Crystal; Space group; Case; Theory; Volume per atom [Å³ per atom]; experiment
Ag5CuSn2; Pmm2; -1% equibiaxial strain in (010); vdW-DF-cx; 17.6; -
TiO2(B); C2/m; +1.2% uniaxial strain along [001]; AM05; 12.0; unstrained TiO2 (P42/mnm): volume = 10.38 Å³/atom (diffraction)
Ca3In2; P4/mbm; -; AM05; 31.0; -
TiWAl2; I4/mmm; -; PBE; 15.6; -
SrTiN2; P4/nmm; at 20 GPa; PBEsol; 12.6; -
ordered CdS0.5Te0.5; P4/mmm; -; SevenNet-l3i5 (machine-learned potential); 25.0; -
Ge4InBi3Te10; Pm; -; rev-vdW-DF2; 33.6; -
Zn2HfSnO6; P21/c; +3% equibiaxial strain in (010); PBEsol; 11.5; -
Hg3Zn3SeTe5; P3m1; +0.5% equibiaxial strain in (0001); PET-OMAD-S (machine-learned potential); 30.5; -
K3ClBr2; P-6m2; P-6m2 chemical order, 19% hetero-pairs; PET-OMAD-S (machine-learned potential); 33.6; -
IrCo2Ag; P4/mmm; -; vdW-DF-cx; 13.1; -
Pb2SbBr; P3m1; +0.75% equibiaxial strain in (0001); PET-OMat-S (machine-learned potential); 40.0; -